DFT results

## AsMg2Na2Sb (#51), Te atom occupying a Sb lattice site, on 1 of 4 sublattice sites
DFT (PBEsol) results
remark: doubtful: the moment doesn't fit the electron count, so bands are partly filled on this k-mesh
calculated largest energy gap near the Fermi level: 0.908 eV
calculated energy of the lowest unoccupied state relative to the highest occupied state: 0.000 eV

## monoclinic ClKO3, neutral O monovacancy (2-fold site), 40 atoms per supercell
PBE+rVV10L results
calculated largest energy gap near the Fermi level: 3.525 eV
calculated energy of the lowest unoccupied state relative to the highest occupied state: 3.525 eV
measured: undoped ClKO3 (P21/m): band gap 8.0 eV (reflection and photoemission yield spectra)

## AlGa2InP4 (#115), N atom occupying a P lattice site (next to 2 Al and 2 Ga), on 1 of 16 sublattice sites
HSE06 hybrid DFT results
calculated largest energy gap near the Fermi level: 1.565 eV
calculated energy of the lowest unoccupied state relative to the highest occupied state: 1.565 eV

## Li2ZrTeO6 (R3)
HSE06@PBE results
calculated largest energy gap near the Fermi level: 4.960 eV
calculated energy of the lowest unoccupied state relative to the highest occupied state: 4.960 eV
measured: band gap 4.08 eV